Experiment gives Zr0.5Ti0.5Se2 (P2/m) a volume of 23.13 Å³/atom (diffraction).
Task: estimate the GGA-PBE result for ordered Zr0.5Ti0.5Se2 (P-4m2, no. 115).
Answer: volume 22.9 Å³/atom

In the lab, HgS (F-43m) shows a volume of 25.05 Å³/atom (diffraction).
Task: estimate the revPBE result for β-HgS.
Answer: volume 27.8 Å³/atom

In experiments on SiC (R3m), the volume is 10.35 Å³/atom (diffraction).
Task: estimate the DFT-LDA result for 4H-SiC (P63mc, no. 186).
Answer: volume 10.2 Å³/atom

In the lab, unstrained Se (P3221) shows a volume of 27.10 Å³/atom (diffraction).
Q: What does DFT-LDA give for Se (P3121, no. 152) (+1% [11-20] uniaxial strain)?
A: The volume is 23.0 Å³/atom.